With r2SCAN meta-GGA, we obtain for LiBaSrMg$_{2}$AlN$_{4}$ in P2$_{1}$/m, no. 11 a mean atomic volume of 14 Å^3/atom.
Calculations on Lu6Y6Ni2CuGa3Ge6 in P21/m with DFT (PBEsol) yield a mean atomic volume of 21 Å^3/atom.
With r2SCAN meta-GGA, we obtain for SmCo2B2 in I4/mmm a mean atomic volume of 12 Å^3/atom.
With HSE06 hybrid DFT, we obtain for Bi2O3 in P-421c a mean atomic volume of 18 Å^3/atom. In the lab, Bi2O3 (P-421c) shows a volume of 16.91 Å³/atom (diffraction).
Calculations on Al$_{4}$F$_{30}$In$_{4}$NiZn in P-1 with r2SCAN+rVV10 yield a mean atomic volume of 12 Å^3/atom.
Calculations on ZrPtSi in F-43m with r2SCAN meta-GGA yield a mean atomic volume of 19 Å^3/atom. When ZrPtSi (Pnma) is measured, the volume is 16.17 Å³/atom (295 K, diffraction).
Calculations on Hg3TeSe2 in Cc with r2SCAN+rVV10 yield a mean atomic volume of 31 Å^3/atom.
With r2SCAN+rVV10, we obtain for ZnBe$_{2}$Te$_{3}$ in P6$_{1}$, no. 169 a mean atomic volume of 24 Å^3/atom.
With r2SCAN meta-GGA, we obtain for SrCdHf$_{2}$O$_{6}$ in R-3, no. 148 a mean atomic volume of 14 Å^3/atom.
With r2SCAN+U, we obtain for K3MoO5 in P4/nmm a mean atomic volume of 20 Å^3/atom.
Calculations on Nb2SnB3 in Cmmm with r2SCAN meta-GGA yield a mean atomic volume of 13 Å^3/atom.
Calculations on Sn7Ge9O24 in R3 with r2SCAN meta-GGA yield a mean atomic volume of 15 Å^3/atom.
With HSE06 hybrid DFT, we obtain for Mg3Zn5Pt4O16 in Cm a mean atomic volume of 11 Å^3/atom.
Calculations on K$_{2}$O$_{8}$PrRbV$_{2}$ in C2/m with r2SCAN meta-GGA yield a mean atomic volume of 18 Å^3/atom.
With r2SCAN meta-GGA, we obtain for Ca$_{3}$ScAlSiS$_{8}$ in P2$_{1}$/m, no. 11 a mean atomic volume of 24 Å^3/atom.
Calculations on Sr$_{6}$Bi$_{2}$Se$_{3}$ in C2/m, no. 12 with r2SCAN meta-GGA yield a mean atomic volume of 38 Å^3/atom.
Calculations on Zr$_{3}$Si$_{4}$SbSe in Amm2, no. 38 with r2SCAN meta-GGA yield a mean atomic volume of 19 Å^3/atom.
Calculations on La$_{3}$Sb$_{3}$N in C2/m, no. 12 with r2SCAN+rVV10 yield a mean atomic volume of 29 Å^3/atom.
Calculations on Bi$_{4}$As$_{3}$Se in Pm, no. 6 with r2SCAN+rVV10 yield a mean atomic volume of 28 Å^3/atom.
With r2SCAN meta-GGA, we obtain for NiPd2GaSi2 in Pnma a mean atomic volume of 14 Å^3/atom.
With r2SCAN meta-GGA, we obtain for Pt$_{3}$GaSi$_{5}$ in P-1, no. 2 a mean atomic volume of 16 Å^3/atom.
With r2SCAN meta-GGA, we obtain for Ta$_{8}$NiPd in P4/mmm, no. 123 a mean atomic volume of 17 Å^3/atom.
With r2SCAN+rVV10, we obtain for CsNa3In4Te8 in Cc a mean atomic volume of 38 Å^3/atom.
Calculations on Hf6OsTe2 in P-62m with r2SCAN meta-GGA yield a mean atomic volume of 21 Å^3/atom.